Computed values

| formula | space group | case | theory | remark | result | experiment |
|---|---|---|---|---|---|---|
| Au1 Br1 Ca2 O2 | R-3m, no. 166 | (0001) in-plane biaxial strain of -1.5% | vdW-DF3-opt2 | - | volume 19.2 Å³/atom | - |
| Sn2Pb2S2TeSe | Pm | +2.4% uniaxial strain along [100], other dimensions held | rVV10 | - | E_strain 1.992 meV per atom; σ (uniaxial, tension positive) 0.856 GPa | - |
| ordered PbSnTe1.5Se0.5 | Cm, no. 8 | - | r²SCANh | - | theoretical band-gap energy 0.83 eV | - |
| NiZrO3 (nickel zirconium oxide) | R-3, no. 148 | - | evGW0@r²SCAN | - | theoretical band-gap energy 5.05 eV | - |
| As3 Be1 Cd1 Sb1 Sn2 | Cm, no. 8 | - | GGA-PBEsol | - | bulk modulus 57 GPa | - |
| InGaAlN3 | P3m1 | - | r²SCAN | - | formation energy from the elements -0.69 eV atom⁻¹ | - |
| In3BN2P2 | P-4m2 | -0.75% biaxial strain in the (001) plane | HISS+SOC | - | E_strain 1.084 meV per atom; average in-plane stress (σ_xx + σ_yy)/2 (tensile > 0) -1.425 GPa | - |
| Mg1 N1 O1 Sc1 | Pmma, no. 51 | - | r²SCAN+D3(BJ)-ATM | - | directionally averaged hole effective mass (harmonic mean) 0.575 mₑ | - |
| As1 N6 P1 Zn4 | Cm, no. 8 | - | PBEsol+D3(BJ) | - | theoretical minimum direct band gap 2.615 eV | - |
| B2 C8 Hg1 P8 | P-3m1, no. 164 | - | HSE06+D3(BJ) | doubtful | directionally averaged hole effective mass (harmonic mean) 1.899 mₑ | - |
| AgCuAl2Se4 | I-42m | - | GGA-PBEsol | - | average electron effective mass 0.10 mₑ | - |
| O4 Si1 Zn2 | Imma, no. 74 | - | GGA-PBEsol | - | volume 9.8 Å³/atom | O4 Si1 Zn2 (R-3): volume = 12.52 Å³/atom (diffraction) |
| RbLi2ScAs2 (rubidium lithium scandium arsenide) | P-3m1, no. 164 | - | SG4 | - | formation energy from the elements -0.77 eV atom⁻¹ | - |
| Sr2CoZnO2Se2 | P3m1 | - | r²SCAN | not the ground state | volume 20.4 Å³/atom | - |
| Ag2MgGeS2Te2 | Fmm2 | - | r²SCAN | - | volume 26.8 Å³/atom | - |
| AlS (aluminum sulfide) | Fmm2, no. 42 | - | rVV10 | - | volume 22.5 Å³/atom | - |
| Co1 O6 P2 | P-31m, no. 162 | - | r²SCAN+rVV10 | not the ground state | volume 8.6 Å³/atom | Co1 O6 P2 (C2/c): volume = 11.84 Å³/atom (diffraction) |
| ordered Mg0.2Zn0.8S0.8Se0.2 | R3m, no. 160 | - | PET-OMAD-S (machine-learned potential) | - | wavenumber of the lowest-lying optical phonon at the Brillouin zone centre (negative if imaginary) 40.57 cm⁻¹; average lattice thermal conductivity at 300 K 12.69 W m⁻¹ K⁻¹; in-plane (⊥ c) lattice thermal conductivity at 300 K 14.41 W m⁻¹ K⁻¹; lattice thermal conductivity in the c direction at 300 K 9.239 W m⁻¹ K⁻¹; directionally averaged lattice thermal conductivity at 300 K without isotope scattering 13.52 W m⁻¹ K⁻¹ | - |
| NiSe2 (nickel selenide) | P-3m1, no. 164 | (0001) in-plane biaxial strain of +1.2% | r²SCAN+D3(BJ) | - | density of states within about 0.2 eV of the Fermi energy 0.444 states/eV per atom; average Fermi velocity 4.937 10⁵ m/s; E_strain 3.166 meV per atom; average in-plane stress (σ_xx + σ_yy)/2 (tensile > 0) 2.280 GPa | - |
| ordered GaSe0.5S0.5 | P3m1, no. 156 | +1.5% uniaxial strain parallel to [1-100] | r²SCAN+D3(BJ) | - | E_strain 1.636 meV per atom; σ (uniaxial, tension positive) 1.510 GPa | - |
| V2Ni3 intermetallic | I4/mmm, no. 139 | - | LDA (VWN) | - | theoretical band-gap energy 0.00 eV | - |
| GaVO4 (gallium vanadium oxide) | I-4, no. 82 | - | MACE-MPA-0+D3(BJ) (machine-learned potential) | - | volume 20.0 Å³/atom | - |
| Br2 Cd1 Cl1 Cs1 | P21/m, no. 11 | - | r²SCAN+D3(BJ)-ATM | - | wavenumber of the lowest-lying optical phonon at the Brillouin zone centre (negative if imaginary) 36.15 cm⁻¹; average electronic part of the relative permittivity 3.096; orientationally averaged refractive index in the long-wavelength limit 1.760 | - |
| CrCoNi2 intermetallic | P4/mmm, no. 123 | - | PBEsol+DMFT | - | theoretical band-gap energy 0.00 eV | - |